cubic FeCu2RbF6 in Fm-3m, cubic by PBE+U -> length of lattice vector a 8.981 Å
Li2V3BiO8 in C2/c by PBE+U -> length of lattice vector a 10.49 Å, unit cell dimension b 5.980 Å, c 11.92 Å, angle β between the conventional lattice vectors a and c 107.9 degrees
trigonal Bi2Mg2Ca in P-3m1, trigonal, (0001) in-plane biaxial strain of +0.5% by PBEsol -> length of lattice vector a 4.757 Å, c 7.572 Å, ρ 5.669 g cm⁻³, mean nearest-neighbor separation 2.997 Å, shortest Mg nearest-neighbour distance 2.926 Å, first-shell Mg bond distance (max.) 2.971 Å [lab value: unstrained Bi2Mg2Ca (Al2CaSi2 type, P-3m1): density = 5.8 g/cm³ (direct density measurement); unstrained Bi2Mg2Ca (CaAl2Si2 type, trigonal, P-3m1): a = 4.733, c = 7.678 Å (300 K, neutron powder diffraction)]
RuCo in P3m1, -0.8% uniaxial strain along [0001] by PBEsol -> length of lattice vector a 2.621 Å, c 19.98 Å, ρ 11.17 g cm⁻³, mean nearest-neighbor separation 2.477 Å, shortest Co nearest-neighbour distance 2.405 Å, first-shell Co bond distance (max.) 2.621 Å
tetragonal Fe2Si5 in P4/mmm, tetragonal, (001) in-plane biaxial strain of -3% by PBE -> length of lattice vector a 2.603 Å, c 26.05 Å, ρ 4.746 g cm⁻³, mean nearest-neighbor separation 2.346 Å, shortest Fe nearest-neighbour distance 2.323 Å, first-shell Fe bond distance (max.) 2.603 Å
monoclinic Ni3PdGe4 in Pm, monoclinic, at 4.5 GPa by PBE -> length of lattice vector a 5.459 Å, unit cell dimension b 3.483 Å, c 5.903 Å, ρ 8.479 g cm⁻³, mean nearest-neighbor separation 2.377 Å, shortest Ni nearest-neighbour distance 2.313 Å
trigonal SnNbTe4 in P3m1, trigonal, (0001) in-plane biaxial strain of -0.75% by rVV10 -> length of lattice vector a 3.929 Å, c 13.89 Å, ρ 6.457 g cm⁻³, mean nearest-neighbor separation 2.925 Å, shortest Te nearest-neighbour distance 2.874 Å, first-shell Te bond distance (max.) 2.978 Å
orthorhombic TiWO4 in Cmmm, orthorhombic, +1% strain applied along the [010] axis by PBEsol -> length of lattice vector a 6.632 Å, unit cell dimension b 6.926 Å, c 2.825 Å, ρ 7.568 g cm⁻³, mean nearest-neighbor separation 1.977 Å, shortest Ti nearest-neighbour distance 1.960 Å